Simulation summary

| compound | symmetry | case | functional | cell volume per atom [Å³/atom] | observed |
|---|---|---|---|---|---|
| trigonal SnSiNSb | No. 156 | at a pressure of 2 GPa | rev-vdW-DF2 | 23.6 | - |
| tetragonal Co2YGe2 | No. 139 | - | SCAN | 15.3 | - |
| rock salt GaN | No. 225 | - | DFT-PBE | 9.9 | GaN (P63mc): volume = 11.52 Å³/atom (diffraction) |
| tetragonal ZnNiLa2As4 | No. 115 | at a pressure of 4 GPa | PET-OMat-S (machine-learned potential) | 20.1 | - |
| TaNbMoP3 | Amm2 | +2% uniaxial strain along [100] | DFT-r2SCAN | 15.5 | - |
| monoclinic AlGa3P3As | No. 8 | ε_biax = +1.5% in the (010) plane | DFT-PBEsol | 21.2 | - |
| monoclinic Co2Cu3Li8O10 | No. 8 | - | PBE+U | 10.2 | - |
| monoclinic Ti3VSi2Ge2 | No. 6 | - | DFT-PBE | 15.3 | - |
| fluorite-type Al2Pt | - | - | MS2 | 17.1 | volume = 17.20 Å³/atom (diffraction) |
| orthorhombic TiHf3O8 | No. 21 | - | PET-OMat-S (machine-learned potential) | 13.5 | - |
| Zr4CN3 | Cmmm | +2% uniaxial strain along [001] | PET-OMAD-S (machine-learned potential) | 12.1 | - |
| orthorhombic ReNbB | No. 69 | +1.5% [001] uniaxial strain | DFT-PBE | 12.6 | - |